Calculations on ScZrV2Bi2 [I4mm] with PET-OMAD-S (machine-learned potential) (remark: without LO-TO splitting) yield a highest zone-center phonon of 273 cm⁻¹.
Calculations on InAu2Sb [R-3m] (+1.6% uniaxial strain along [1-100]) with PET-OMat-S (machine-learned potential) (remark: doubtful: it relaxed to a cell whose proportions differ from the given one's by over 8%; without LO-TO splitting) yield a highest zone-center phonon of 102 cm⁻¹.
Calculations on TiGaSi [Cmcm] with HSE06 (remark: without LO-TO splitting) yield a highest zone-center phonon of 401 cm⁻¹.
With SevenNet-0 (machine-learned potential), we obtain for AlNbO4 (aluminum orthoniobate) [Pnc2] (remark: without LO-TO splitting) a highest zone-center phonon of 828 cm⁻¹.
Calculations on VTiCN [R3m] (at 7.5 GPa) with GFN1-xTB (tight binding) (remark: without LO-TO splitting) yield a highest zone-center phonon of 592 cm⁻¹.
Calculations on NbFePtPd [I-4m2] with r2SCAN (remark: without LO-TO splitting) yield a highest zone-center phonon of 186 cm⁻¹.
With PET-OMat-S (machine-learned potential), we obtain for B2PAs [P-4m2] (+1.5% biaxial strain in the (100) plane) (remark: without LO-TO splitting) a highest zone-center phonon of 730 cm⁻¹.
With PET-OMat-S (machine-learned potential), we obtain for Sc6As2PSe3 [C2/m] (+2.4% uniaxial strain along [100]) (remark: without LO-TO splitting) a highest zone-center phonon of 294 cm⁻¹.
With PET-MAD-S 1.6 (machine-learned potential), we obtain for Pb2CdSn2S5 [R-3m] (-0.75% biaxial strain in the (0001) plane) (remark: without LO-TO splitting) a highest zone-center phonon of 256 cm⁻¹.
Calculations on L12 Pt3Sn (+1% biaxial strain in the (111) plane) with HSE06 (remark: without LO-TO splitting) yield a highest zone-center phonon of 172 cm⁻¹.
Calculations on MgCdSn2As4 [I-4] with PBEsol (remark: without LO-TO splitting) yield a highest zone-center phonon of 284 cm⁻¹.
With optB88-vdW, we obtain for tetradymite-type Sb2SeTe2 [R-3m] (+6.75% shear strain between [1-100] and [0001]) (remark: without LO-TO splitting) a highest zone-center phonon of 174 cm⁻¹. Experimentally, unstrained Sb2SeTe2 (rhombohedral tetradymite-type, R-3m) has a highest zone-centre phonon of 168 cm⁻¹ (300 K, polarised micro-Raman).
Calculations on MgZnSi2As4 [I-4] with PBEsol (remark: without LO-TO splitting) yield a highest zone-center phonon of 386 cm⁻¹.
Calculations on RbH (rubidium hydride) [R3m] with PBEsol (remark: without LO-TO splitting) yield a highest zone-center phonon of 747 cm⁻¹.
With rVV10, we obtain for alpha-GeSe [Pnma] (-0.5% uniaxial strain along [010]) (remark: without LO-TO splitting) a highest zone-center phonon of 210 cm⁻¹. In experiments on unstrained GeSe (gamma, hexagonal layered, P63mc), the highest zone-centre phonon is 269 cm⁻¹ (Raman spectroscopy).
Calculations on CdLa3O [Pm-3m] (+2% uniaxial strain along [110]) with PBEsol (remark: without LO-TO splitting) yield a highest zone-center phonon of 363 cm⁻¹.
Calculations on BaAl2Se4 [I4/m] (on the lattice of BaFe2Se4) with PBEsol (remark: without LO-TO splitting) yield a highest zone-center phonon of 552 cm⁻¹.
Calculations on HgCd3Se4 [P-43m] with PBEsol (remark: without LO-TO splitting) yield a highest zone-center phonon of 182 cm⁻¹.
With PBEsol, we obtain for Au2HgSiS3Te [Cm] (+2.25% biaxial strain in the (001) plane) (remark: without LO-TO splitting) a highest zone-center phonon of 495 cm⁻¹.
Calculations on SiBr4 (silicon(IV) bromide) [I-42m] (at 1 GPa) with LDA (remark: without LO-TO splitting) yield a highest zone-center phonon of 472 cm⁻¹.
Calculations on HgZn5S6 [P3m1] with PBEsol (remark: without LO-TO splitting) yield a highest zone-center phonon of 339 cm⁻¹.
With r2SCAN, we obtain for InAl3Sb2P2 [P3m1] (+0.5% uniaxial strain along [1-100]) (remark: without LO-TO splitting) a highest zone-center phonon of 436 cm⁻¹.
Calculations on Sc3Se2S [Immm] (+2% uniaxial strain along [001], other dimensions held) with r2SCAN (remark: without LO-TO splitting) yield a highest zone-center phonon of 357 cm⁻¹.
With PBEsol, we obtain for Ba2GaSbO6 [Fm-3m] (remark: without LO-TO splitting) a highest zone-center phonon of 710 cm⁻¹.
Calculations on GeSi6C [R3m] (+1.6% uniaxial strain along [1-100]) with PBEsol (remark: without LO-TO splitting) yield a highest zone-center phonon of 733 cm⁻¹.
Calculations on Nb2Cu [Fmmm] with SevenNet-0 (machine-learned potential) (remark: without LO-TO splitting) yield a highest zone-center phonon of 190 cm⁻¹.
Calculations on CsNa2Bi [Pmmn] (-1.5% uniaxial strain along [010]) with PBEsol (remark: without LO-TO splitting) yield a highest zone-center phonon of 179 cm⁻¹.
With LDA, we obtain for TiNbCN [P4/mmm] (remark: without LO-TO splitting) a highest zone-center phonon of 622 cm⁻¹.
With PBEsol, we obtain for HfZrO [P3m1] (remark: without LO-TO splitting) a highest zone-center phonon of 415 cm⁻¹.
With SevenNet-0 (machine-learned potential), we obtain for Pb4SiGe3 [P3m1] (-1.5% biaxial strain in the (10-10) plane) (remark: without LO-TO splitting) a highest zone-center phonon of 288 cm⁻¹.
With HSE06, we obtain for TaAu [Cmme] (at 5 GPa) (remark: without LO-TO splitting) a highest zone-center phonon of 196 cm⁻¹.
With Stillinger-Weber (force field), we obtain for Cd2Hg2S3Se [Amm2] (remark: without LO-TO splitting) a highest zone-center phonon of 361 cm⁻¹.